Computed values

Task: estimate the DFT-PBEsol result for Sr2ZnTeO6 (C2/m, monoclinic).
Answer: cell volume per atom 12.6 Å^3/atom

Q: What does DFT-PBE give for α-Sn (Fd-3m)?
A: The cell volume per atom is 36.8 Å^3/atom.
In the lab, it shows a volume of 34.19 Å³/atom (diffraction).

Task: estimate the DFT-r2SCAN result for rutile TiO2.
Answer: cell volume per atom 10.5 Å^3/atom
As measured, it has a volume of 10.39 Å³/atom (300 K, diffraction).

Task: estimate the DFT-r2SCAN result for FeSi-type PtAl.
Answer: cell volume per atom 14.5 Å^3/atom

Q: What does MACE-MPA-0 (machine-learned potential) give for Sr2Cu3O4Br2 (I4/mmm, tetragonal)?
A: The cell volume per atom is 19.2 Å^3/atom.
Measurements on it find a volume of 18.22 Å³/atom (diffraction).

Task: estimate the PET-OMat-S (machine-learned potential) result for Na2ZnBr4 (Pnma) (+1.6% biaxial strain in the (001) plane).
Answer: cell volume per atom 32.1 Å^3/atom
In experiments on unstrained Na2ZnBr4 (Pnma), the volume is 29.81 Å³/atom (diffraction).

Task: estimate the DFT-PBEsol result for rutile-type SiO2 (under 6 GPa).
Answer: cell volume per atom 7.7 Å^3/atom
In experiments on SiO2 (P42/mnm) at ambient pressure, the volume is 7.75 Å³/atom (diffraction).

Task: estimate the SevenNet-l3i5 (machine-learned potential) result for Li2TaNbO6 (C2, monoclinic) (+1% [001] uniaxial strain).
Answer: cell volume per atom 12.8 Å^3/atom

Q: What does PET-MAD-S 1.6 (machine-learned potential) give for Au3In2 (P-3m1)?
A: The cell volume per atom is 21.3 Å^3/atom.

Q: What does DFT-r2SCAN give for In8AsPSb6 (Imm2, orthorhombic) (-0.75% [100] uniaxial strain)?
A: The cell volume per atom is 33.0 Å^3/atom.

Task: estimate the rev-vdW-DF2 result for ordered Cd0.5Zn0.5Te (P-3m1, trigonal).
Answer: cell volume per atom 31.1 Å^3/atom

Q: What does DFT-PBEsol give for L12 Fe3Ni (Pm-3m, cubic) (remark: doubtful)?
A: The cell volume per atom is 10.8 Å^3/atom.

Task: estimate the DFT-PBEsol result for GeZr3O8 (P-4m2).
Answer: cell volume per atom 10.9 Å^3/atom
In experiments on GeZr3O8 (I-42m), the volume is 10.91 Å³/atom (diffraction).

Q: What does PET-OMat-S (machine-learned potential) give for HfTi2 (C2/m, monoclinic) (-1.2% [001] uniaxial strain)?
A: The cell volume per atom is 19.0 Å^3/atom.

Q: What does DFT-PBEsol give for K2PtCl6-type Rb2MoCl6?
A: The cell volume per atom is 27.0 Å^3/atom.

Q: What does DFT-r2SCAN give for Cd3Hg2ZnTe6 (P3m1, trigonal)?
A: The cell volume per atom is 34.2 Å^3/atom.

Q: What does PET-OMat-S (machine-learned potential) give for Ge3Si (P3m1) (-2.25% biaxial strain in the (0001) plane)?
A: The cell volume per atom is 22.1 Å^3/atom.

Q: What does PBE+D3(BJ) give for ZrS2 (P-3m1, trigonal)?
A: The cell volume per atom is 21.8 Å^3/atom.

Q: What does DFT (LDA) give for Sb3As (R-3m, rhombohedral) (under biaxial strain of +1.5% in the (0001) plane)?
A: The cell volume per atom is 28.0 Å^3/atom.

Task: estimate the DFT-PBEsol result for ordered MgS0.6Se0.4 (Cm, monoclinic).
Answer: cell volume per atom 23.9 Å^3/atom

Task: estimate the PET-OMat-S (machine-learned potential) result for BaGa2As2 (P21/c) (+2.4% biaxial strain in the (001) plane).
Answer: cell volume per atom 27.6 Å^3/atom
In the lab, unstrained BaGa2As2 (P21/c) shows a volume of 25.62 Å³/atom (200 K, diffraction).

Task: estimate the DFT-PBEsol result for BaHg2As2 (I4/mmm, tetragonal).
Answer: cell volume per atom 25.4 Å^3/atom

Task: estimate the EAM (force field) result for AgCuAl (C2/m, monoclinic) (under biaxial strain of +3% in the (001) plane) (remark: doubtful: it relaxed to a cell whose proportions differ from the given one's by over 8%).
Answer: cell volume per atom 15.7 Å^3/atom

Task: estimate the DFT-PBE result for PbSnO2S (P4/mmm, tetragonal).
Answer: cell volume per atom 17.6 Å^3/atom

Q: What does PET-OMAD-S (machine-learned potential) give for zinc-blende Si0.5Ge0.5 (F-43m, cubic)?
A: The cell volume per atom is 21.2 Å^3/atom.

Task: estimate the DFT-PBE result for ScBN2 (Pna21, orthorhombic).
Answer: cell volume per atom 9.3 Å^3/atom

Q: What does PET-MAD-S 1.6 (machine-learned potential) give for Pb4C3Ge (P-43m, cubic) (-0.75% [110] uniaxial strain)?
A: The cell volume per atom is 21.8 Å^3/atom.

Q: What does DFT-PBE give for B2 CoAl (Pm-3m, cubic)?
A: The cell volume per atom is 11.6 Å^3/atom.

Q: What does MACE-MPA-0+D3(BJ) (machine-learned potential) give for ordered Hg0.8Zn0.2Te (Imm2, orthorhombic)?
A: The cell volume per atom is 33.9 Å^3/atom.

Task: estimate the DFT-PBEsol result for InGaPSb (Pm, monoclinic).
Answer: cell volume per atom 26.8 Å^3/atom

Q: What does PET-OMat-S (machine-learned potential) give for LaPrZn6Si4 (P6/mmm, hexagonal) (under biaxial strain of +1.2% in the (0001) plane)?
A: The cell volume per atom is 18.7 Å^3/atom.

Task: estimate the DFT-PBEsol result for HfNbO4 (P-4m2, tetragonal).
Answer: cell volume per atom 10.5 Å^3/atom